crystal & symmetry & case & functional & remark & calculated band gap [eV] & experiment \\
\hline
ordered WS$_{1.5}$Se$_{0.5}$ & No. 156 & - & GW (G0W0 from PBE) & doubtful & 1.3 & - \\
WN & P63/mmc & - & PBEsol & - & 0.0 & - \\
AlGaNP & No. 6 & 2/2 superlattice & HSE06 & doubtful: the step to a band edge, which was taken from another method's bands, may not hold here & 0.0 & - \\
molybdenum(IV) telluride (MoTe$_2$) & - & two-dimensional (2D) nanosheet & PBEsol & - & 1.1 & - \\
dhcp palladium & - & - & SCAN & - & 0.0 & Pd (phase not stated): band gap 0 eV (a metal, no gap) \\
S$_3$Se$_4$Sn$_4$Te & No. 156 & - & r²SCAN & - & 0.0 & - \\
Ge$_2$SSe$_2$Sn$_2$Te & No. 6 & 3/3 superlattice & MS2 & - & 0.2 & - \\
TiSi2C3 & P63mc & - & LDA (VWN) & - & 1.0 & - \\
Se$_2$SnZn & - & two-dimensional (2D) nanosheet, 180°-twisted bilayer, Se-on-Se stacking & HSE03 & - & 1.0 & - \\
FeMn$_2$Ni$_4$Pd & No. 115 & 2/2 superlattice & PBEsol & - & 0.0 & - \\
BaNbO$_6$SrTi & No. 123 & 2/2 superlattice & PBE & - & 0.0 & - \\
MoNbS$_4$ & No. 8 & - & PBE+D3(BJ) & - & 0.0 & - \\
potassium niobium oxide (KNbO$_3$) & No. 38 & - & HSE06@PBE & - & 4.0 & - \\
WO2 & - & sheet, two layers, parallel, O over a hollow & PBE & - & 1.2 & - \\
Li$_2$NbO$_6$Ta & No. 146 & 1/1 superlattice & PW91 & - & 3.5 & - \\
Pb2SiGeC4 & P3m1 & 1 + 1 superlattice & HSE06@PBE & - & 1.0 & - \\
ordered Hf$_{0.5}$Zr$_{0.5}$ & No. 187 & 1/1 superlattice & PBE & - & 0.0 & - \\
As$_2$CdMg$_2$ & No. 115 & - & PW91 & - & 0.0 & - \\
C$_4$Cs$_4$PdPt & No. 164 & 1/1 superlattice & HSE06@PBE & - & 2.4 & - \\
CNZr$_2$ & No. 164 & 1/1 superlattice & PW91 & - & 0.0 & - \\
CuAgIn2S4 & P-4m2 & 1 + 1 superlattice & PBEsol & - & 0.0 & - \\
CoNiSi$_4$ & No. 123 & - & r²SCAN & - & 0.0 & - \\
GaO$_3$Sc & No. 161 & - & revPBE & - & 4.1 & - \\
LaYO3 & P3m1 & 1 + 1 superlattice & GW (G0W0 from PBE) & - & 5.9 & - \\
SSe$_3$WZr & No. 164 & 2/2 superlattice & rVV10 & - & 0.0 & - \\
zirconium(IV) sulfide (ZrS$_2$) & - & two-dimensional (2D) nanosheet, 2L, θ = 0°, S aligned over a deeper S atom & SCAN & - & 1.4 & - \\
BeCSSi & - & two-dimensional (2D) nanosheet, 180°-twisted bilayer, S-on-S stacking & LDA (VWN) & - & 0.0 & - \\
AlAsGaP & No. 160 & 1/1 superlattice & HSE06@PBE & - & 2.0 & - \\
platinum ditelluride (PtTe$_2$) & - & two-dimensional (2D) nanosheet, 180°-twisted bilayer, Te-on-Te stacking & HSE06@PBE & - & 0.6 & - \\
MoS$_2$Se$_2$W & No. 187 & 4/4 superlattice & LDA & - & 0.4 & MoS2Se2W (alloy, P63/mmc): optical gap 1.74 eV (nanostructure, UV-Vis absorbance) \\
zinc-blende Si$_{0.5}$Ge$_{0.5}$ & - & - & HSE03 & - & 1.0 & Si0.5Ge0.5 (alloy, amorphous): optical gap 1.45 eV (film, hydrogenated a-Si,Ge:H, about 50 at.% Ge, glow discharge, Tauc plot) \\
CHfNZr & No. 156 & 3/3 superlattice & WC & - & 0.0 & - \\